Calculated properties

| compound | symmetry | system | functional | result | measured |
|---|---|---|---|---|---|
| tetragonal MnCrO4 | I4_1md, tetragonal | - | r2SCAN+rVV10 | average volume per atom 9 Å³/atom | MnCrO4 (Cmcm): volume = 12.84 Å³/atom (298 K, diffraction) |
| trigonal Ta2S3 | P-31m, trigonal | - | r2SCAN+rVV10 | ρ_calc 8.69 g/cm³; crystal binding energy relative to isolated atoms 6.40 eV atom⁻¹; density of states at the Fermi energy 0.24 per eV per atom | - |
| rhombohedral SrOs2O6 | R32, rhombohedral | - | r2SCAN | site magnetic moment (max.) 0.96 μ_B; μ0M 0.00 T | - |
| hexagonal ErAuIn | P-62m, hexagonal | - | r2SCAN | average volume per atom 22 Å³/atom | volume = 21.80 Å³/atom (diffraction) |
| cubic ReFe4Ru7Ga4 | P-43m, cubic | - | r2SCAN | enthalpy of formation -0.2 eV atom⁻¹ | - |
| ZrRuSb | F-43m | - | r2SCAN | ρ_calc 8.29 g/cm³; signed distance to the hull of all other phases (positive above) 60 meV/atom; crystal binding energy relative to isolated atoms 5.51 eV atom⁻¹; density of states at the Fermi energy 1.32 per eV per atom | - |
| monoclinic AgAl3Te5 | P2_1, monoclinic | - | r2SCAN | ρ_calc 4.84 g/cm³; signed distance to the hull of all other phases (positive above) 30 meV/atom; crystal binding energy relative to isolated atoms 3.25 eV atom⁻¹ | - |
| cubic SmS | Fm-3m, cubic | spin-unpolarized | PBE | ρ_calc 6.66 g/cm³; density of states at the Fermi energy 0.46 per eV per atom | SmS (Fm-3m): density = 5.64 g/cm³ (pycnometry) |
| tetragonal CaBeF4 | I4_1/amd, tetragonal | - | DD-r2SCANH | Eg^dir − Eg (DD-r2SCANH) 0.00 eV | - |
| tetragonal Cs2SrI2Cl2 | I4/mmm, tetragonal | - | r2SCAN | ε∞ (r2SCAN) 2.78 | - |
| tetragonal Li2Ni4TeO8 | I4/mmm, tetragonal | - | r2SCAN+U | net magnetization 0.0 Bohr magnetons per atom | - |
| tetragonal SrRu4O8 | I4/m, tetragonal | - | r2SCAN | ρ_calc 7.32 g/cm³; crystal binding energy relative to isolated atoms 5.26 eV atom⁻¹; density of states at the Fermi energy 0.393 per eV per atom | - |
| cubic MgMnN2 | Fd-3m, cubic | - | PBE | ρ_calc 4.85 g/cm³; signed distance to the hull of all other phases (positive above) 6 meV/atom; crystal binding energy relative to isolated atoms 4.56 eV atom⁻¹ | - |
| hexagonal Zr2Al3C4 | P-6m2, hexagonal | - | r2SCAN | compression modulus 194 GPa | Zr2Al3C4 (P63mc): bulk modulus = 195 GPa (ceramic) |
| rhombohedral KGdS2 | R-3m, rhombohedral | - | r2SCAN | compression modulus 46 GPa | - |
| orthorhombic AuInTe2 | Pna2_1, orthorhombic | - | r2SCAN+rVV10 | average volume per atom 33 Å³/atom | - |